DFT results

- perovskite thallium manganese trifluoride: mBJ largest spin moment on one atom 4.602 μB [observed: ordered moment 4.9 μB (for Mn, neutron powder diffraction)]
- CaFe₂BiO₆ (R3), ↑↓↑↓ spin stacking of (0001) planes: HSE largest spin moment on one atom 4.098 μB
- YMn₃Al₃GaO₁₂ (R3̄), parallel (FM) spin order: HISS largest spin moment on one atom 3.346 μB
- defect chalcopyrite manganese selenogallate, +0.5% uniaxial strain parallel to [001]: HSE largest spin moment on one atom 4.493 μB, median energy of the optical transitions 6.351 eV, energy relative to the unstrained cell 0.071 meV/atom, uniaxial stress, positive in tension 0.161 GPa [observed: unstrained MnGa2Se4 (I-4): ordered moment 4.8 μB (for Mn, neutron powder diffraction at 4.2 and 3 K)]
- Co₅Mn₂ (C2/m), constrained to the Co₅Pd₂ lattice: GGA-PBEsol (remark: doubtful) largest spin moment on one atom 2.418 μB
- NaFeSb2O6 (R3), on the lattice of NaFeBi2O6: GGA-PBEsol largest spin moment on one atom 3.933 μB
- C₂H₈MnN₂O₄Te₂ (P2₁/c), at a pressure of 8 GPa: revM11 largest spin moment on one atom 4.593 μB
- Cr₂TiTe₂Se₂ (Cm): HSE largest spin moment on one atom 3.505 μB
- KNaMnH₆ (P4₂/mmc): HSE largest spin moment on one atom 3.231 μB
- LiLuNiSi (F4̄3m), constrained to the LiScNiSi lattice: TASK largest spin moment on one atom 0.007 μB
- TiMnO3 (R3c), -1.6% biaxial strain in the (0001) plane: GGA-PBEsol largest spin moment on one atom 3.983 μB, energy relative to the unstrained cell 5.144 meV/atom, mean in-plane stress, positive in tension -4.607 GPa [observed: unstrained TiMnO3 (R3c): ordered moment 3.9 μB (for Mn, 2 K, neutron diffraction)]
- CuAs2O6 (P-1), -2.4% uniaxial strain along [010], other dimensions held: rev-vdW-DF2 largest spin moment on one atom 0.568 μB, energy relative to the unstrained cell 4.903 meV/atom, uniaxial stress, positive in tension -4.471 GPa
- Ba₆Ni₅O₁₅ (R32): r²SCAN largest spin moment on one atom 1.642 μB
- σ-nickel diphosphate (P2₁/c): HSE (remark: not the ground state) largest spin moment on one atom 1.771 μB
- Co₇Sn (Fm3̄m): r2SCAN+SOC largest spin moment on one atom 1.873 μB, largest orbital moment on one atom, in size 0.074 μB
- Ba₃FeTa₂O₉ (P3̄m1): r2SCAN+rVV10 largest spin moment on one atom 3.682 μB